Within PBEsol, rutile VO2 [P4_2/mnm] (+2% biaxial strain in the (001) plane) (remark: doubtful) is found to have an elastic strain energy of 10.03 meV per atom. Zr3TiO8 [Pmm2] was studied in r2SCAN, where its computed energy gap equals 3.04 eV. Within SevenNet-l3i5 (machine-learned potential), PdNiGe2 [P2_1/m] (+1.5% biaxial strain in the (001) plane) is found to have an elastic strain energy of 1.395 meV per atom and an avg. in-plane stress (+ = tension) of 0.948 GPa. In experiments on unstrained CaSO4 (Cmcm), the highest zone-centre phonon is 1160 cm⁻¹ (Raman). CaSO4 [F-43m] (-0.5% uniaxial strain along [001]) was studied in PBE (remark: doubtful: differences from other cells or methods may come from unequal k-meshes, smearings or other settings; without LO-TO splitting), where its top zone-centre optical mode equals 1071 cm-1. Within MACE-MPA-0 (machine-learned potential), Ag2Cu2Cl3Br [Pmm2] is found to have a ΔE_f of -0.38 eV atom⁻¹. In experiments on unstrained Mo (Im-3m), the band gap is 0 eV (a metal, no gap). Mo (+2.4% uniaxial strain along [111]) was studied in PW91, where its computed energy gap equals 0.00 eV. Within vdW-DF-C09, K2WAgBr6 [Fm-3m] (at 1 GPa) is found to have an electronic DOS in a window of about ±0.2 eV centered on the Fermi energy of 1.122 states/eV per atom. Si5C4Ge [Cm] (+1% uniaxial strain along [100]) was studied in PBE, where its average volume per atom equals 12.2 Å³ per atom. Within PBEsol, HfMoSi [Pnma] is found to have a ΔE_f of -0.75 eV atom⁻¹. Experiment gives unstrained TiO2 (P42/mnm) a volume of 10.41 Å³/atom (diffraction). TiO2(B) [C2/m] (-1.6% biaxial strain in the (001) plane) was studied in GFN1-xTB (tight binding), where its average volume per atom equals 10.3 Å³ per atom. Ba2AgAuBi2 [P-6m2] was studied in PET-OMat-S (machine-learned potential), where its bulk modulus equals 34 GPa. TiMoS2Se2 [P3m1] (-1.5% uniaxial strain along [1-100]) was studied in PBE+D3(BJ), where its mean strain normal to the load axis equals 0.356 %. Within GFN1-xTB (tight binding), Ga4NP3 [R3m] is found to have a bulk modulus of 72 GPa. LuTiSi [P4/nmm] was studied in PBE, where its lowest zone-center optical phonon frequency (negative if imaginary) equals 92.00 cm-1. As measured, unstrained Ge (4-layer polytype, P63/mmc) has a highest zone-centre phonon of 299 cm⁻¹ (powder, Raman). hexagonal-diamond Ge [P63/mmc] (-0.75% uniaxial strain along [11-20]) was studied in GFN1-xTB (tight binding) (remark: without LO-TO splitting), where its top zone-centre optical mode equals 234 cm-1. Within PBEsol, a sheet of Ga2TeSe (+2% uniaxial strain in its plane, at right angles to a shortest lattice vector) (remark: without LO-TO splitting) is found to have a top zone-centre optical mode of 294 cm-1. Ge2SeS [P4/mmm] was studied in PET-OMat-S (machine-learned potential), where its lowest zone-center optical phonon frequency (negative if imaginary) equals -140.5 cm-1. As measured, GaAs (F-43m) has a band gap of 1.43 eV (sphalerite, at Γ). zinc-blende GaAs [F-43m] was studied in PBE+D3(BJ), where its computed energy gap equals 0.42 eV. GeSi3O8 [C2] (+1% biaxial strain in the (001) plane) was studied in HSE06@PBE, where its computed energy gap equals 6.53 eV. Experiment gives W (Im-3m) a volume of 15.85 Å³/atom (diffraction). W [Im-3m] was studied in PBE, where its average volume per atom equals 16.0 Å³ per atom. TaVN2 [Imm2] (-3% uniaxial strain along [010]) was studied in PBEsol (remark: doubtful), where its electronic DOS in a window of about ±0.2 eV centered on the Fermi energy equals 0.123 states/eV per atom. Within PBE, a sheet of CeTe3 (-1% biaxial strain in its plane) (remark: doubtful) is found to have an electronic DOS in a window of about ±0.2 eV centered on the Fermi energy of 1.600 states/eV per atom and an electron spin polarization in an energy window around E_F of 82.02 %. Ti8Al4CN3 [P-3m1] (+1.5% biaxial strain in the (10-10) plane) was studied in PBE, where its average volume per atom equals 13.7 Å³ per atom. Within TPSS, HfTiO2 [P-6] is found to have an electronic DOS in a window of about ±0.4 eV centered on the Fermi energy of 0.164 states/eV per atom. Ru2TiAl3 [Pmmm] was studied in PBE, where its ΔE_f equals -0.52 eV atom⁻¹. BaEuNi4P4 [C2/m] (-1.2% biaxial strain in the (100) plane) was studied in PBEsol, where its lattice parameter along the a axis equals 11.88 Å, its unit cell dimension b equals 3.816 Å, its unit cell dimension c equals 7.653 Å, its mass per unit volume equals 6.544 g cm⁻³, its mean nearest-neighbour distance equals 2.394 Å and its shortest P–neighbor distance in the first coordination shell equals 2.190 Å. HfTaSi2 [Cmmm] was studied in PBEsol, where its electronic DOS in a window of about ±0.2 eV centered on the Fermi energy equals 0.497 states/eV per atom and its ⟨v_F⟩ equals 5.252 10⁵ m/s. Within PBE, Ta2WMo3C6 [Cm] (+1.5% uniaxial strain along [001]) is found to have a longest Mo bond length in the first coordination shell of 2.381 Å and a mean strain normal to the load axis of -0.369 %. Within PET-MAD-S 1.6 (machine-learned potential), IrNi3GeSi3 [Pm] (-0.75% biaxial strain in the (001) plane) is found to have an elastic strain energy of 1.225 meV per atom and an avg. in-plane stress (+ = tension) of -2.055 GPa. Cu2AgIn [F-43m] was studied in PBEsol, where its mass per unit volume equals 9.575 g cm⁻³, its mean nearest-neighbour distance equals 2.701 Å, its lattice parameter along the a axis equals 6.237 Å and its average Cu-site bond length (8 nearest neighbors) equals 2.701 Å. Within PBEsol, Ge2ZrSnO6 [P4/mmm] is found to have a computed smallest direct gap of 1.535 eV. Within PBEsol, Au4In7Sb [Amm2] (+1.5% uniaxial strain along [010]) (remark: doubtful) is found to have an electronic DOS in a window of about ±0.4 eV centered on the Fermi energy of 0.327 states/eV per atom.